Computed values

Task: estimate the r2SCAN result for Cs₄NaAgBi₂ (C2/m).
Answer: density 4.77 g/cm³ and cohesive energy 1.88 eV/atom

Q: What does r2SCAN give for BaRh2SiS6 (P-1)?
A: The magnetic moment is 0.0 μB per atom.

Task: estimate the PBEsol+DMFT at 600 K with U = 3 eV result for SrTcO3 (Pm-3m) (u: 3.0, double counting: following, bands: pbesol, kelvin: 600).
Answer: magnetic ions' share of the states at the poorer edge of the gap by DMFT, taken as 0 if there is no gap or a wide band sets it 75 %

Task: estimate the HSE06 result for Ba4P2S (I-42d).
Answer: calculated least direct gap 1.91 eV

Task: estimate the r2SCAN, by a search for non-collinear orders result for Mn₂ZnAl (P4/mmm).
Answer: net moment with spins free to turn 0.00 μB per formula unit

Task: estimate the r2SCAN result for ZrMo₂O₅ (Pmmn).
Answer: volume 12 Å³ per atom

Task: estimate the r2SCAN result for the (11-21) facet of ZrTiVMn₃ (P-3m1).
Answer: surface energy 2.1 J/m²

Q: What does r2SCAN give for the (10-11) facet of Li₃In₃Bi₂ (R-3m)?
A: The work function is 4.1 eV.

Task: estimate the r2SCAN result for the (021) surface of Ti2Mn3Al (C2/m).
Answer: work function 4.0 eV

Task: estimate the r2SCAN+U result for CsMnF₄ (P4/n) (remark: the magnetic order is undecided).
Answer: largest atomic moment 3.29 μB, magnetisation 0.46 T and lead of parallel spins over the best other order 0.0 meV per magnetic atom
As measured, it has an ordered moment of 4 μB (for Mn, 2.2 K, neutron powder diffraction).

Task: estimate the PBEsol result for LaAl₄Si₃ (P-3).
Answer: density 3.33 g/cm³ and states at Fermi level 0.26 per eV per atom

Task: estimate the r2SCAN result for NaFeO₂ (R3).
Answer: magnetic moment 0.0 μB per atom
As measured, NaFeO2 (R-3m) has a saturation moment per atom of 1.25 μB (in a saturating field, pulsed-field magnetization to 25 T).